Formula	Space group	Theory	Remark	Result	measured
Sr3(BO3)2	R-3c	HSE	-	theoretical E_g^dir 6.32 eV	-
K2CoPt2S4	Fmmm	HSE	-	theoretical E_g^dir 2.16 eV; theoretical density 5.08 g cm⁻³; energy relative to competing phases 60 meV atom⁻¹	-
In₄AsP₃	#121	HSE	-	theoretical E_g^dir 1.10 eV	-
Ba₂Sc₂O₅	#46	HSE	-	theoretical E_g^dir 4.19 eV	-
uranyl divanadate	#14	HSE	-	theoretical E_g^dir 4.27 eV	-
InAl₂Sb₃	#9	HSE	-	theoretical E_g^dir 1.62 eV	-
Cs₂AgMnCl₆	#139	HSE	-	theoretical E_g^dir 0.52 eV; theoretical density 3.73 g cm⁻³; energy relative to competing phases 17 meV atom⁻¹	-
KSrPS₄	#62	HSE	-	theoretical E_g^dir 3.75 eV	band gap 3.92 eV (orthorhombic, TlEuPS4 type, powder, 300 K, UV-vis diffuse reflectance)
Ba₄Ti₃O₁₀	#139	HSE	-	theoretical E_g^dir 3.36 eV	-
AgZn2AlS4	I-4	HSE	-	theoretical E_g^dir 2.96 eV	-
Sr₂IrO₅	#33	HSE	-	theoretical E_g^dir 2.13 eV	-
vanadia	#12	HSE	-	theoretical E_g^dir 3.31 eV	V2O5 (Pmmn): smallest direct gap 2.3 eV (powder, diffuse reflectance)
KLi₂As	#59	HSE	-	theoretical E_g^dir 1.37 eV	-
Mg₂InSbN₄	#31	HSE	-	theoretical E_g^dir 2.24 eV	-
Bi₂O₅	#15	HSE	-	theoretical E_g^dir 0.44 eV	-
(C₆H₁₆O₂N₂)(HI₂O₆)(IO₃)	#4	HSE	-	theoretical E_g^dir 4.75 eV	-
MgMnO3	R-3	HSE	-	theoretical E_g^dir 4.31 eV; theoretical density 4.41 g cm⁻³; energy relative to competing phases 3 meV atom⁻¹	-
Li₄ScF₇	#2	HSE	-	theoretical E_g^dir 9.00 eV	-
CrTaO4	I41md	HSE	-	theoretical E_g^dir 4.04 eV	CrTaO4 (alloy, P42/mnm): band gap 2.82 eV (UV-vis diffuse reflectance)
Ca₄As₂S	#122	HSE	-	theoretical E_g^dir 2.37 eV	-
Li₂CaI₄	#91	HSE	-	theoretical E_g^dir 5.06 eV	-
tetragonal magnesium cobalt hydride	-	HSE	-	theoretical E_g^dir 2.59 eV	-
Mg2GeSiN4	Pmn21	HSE	-	theoretical E_g^dir 4.00 eV; theoretical density 3.85 g cm⁻³; energy relative to competing phases 54 meV atom⁻¹	-
TmCuMo₂O₈	#15	HSE	4f levels left out	theoretical E_g^dir 1.42 eV; theoretical band gap in the presence of spin-orbit coupling 1.34 eV	-